Crystal & Space group & System & Theory & Remark & Result & observed \\
\hline
r-boron nitride & R3m, #160 & 2D sheet, 4-layer & HSE06@PBE & - & calculated smallest direct gap 5.647 eV & BN (hexagonal (h-BN), P63/mmc): smallest direct gap 6.45 eV (film, doped, 300 K, photocurrent excitation spectroscopy) \\
Bi2SSeTe & R3m, #160 & - & DFT (LDA) & - & lowest optical phonon at the zone centre (negative if imaginary) 43.04 cm⁻¹ & - \\
ordered InSe0.625S0.375 & Pm, #6 & neutral vacancy on the Se sublattice (site 1 of 5), periodic cell with 32 atoms & PBE+D3(BJ) & - & mean outward shift of the defect site's first shell of neighbours -0.258 Å; largest shift of a host atom 0.299 Å & - \\
GaGe2V & P3m1, #156 & (11-20) surface, slab thickness = 8.2 Å & DFT-PBE & doubtful: it includes the strain energy of another functional's geometry & surface energy 0.29 J/m2 & - \\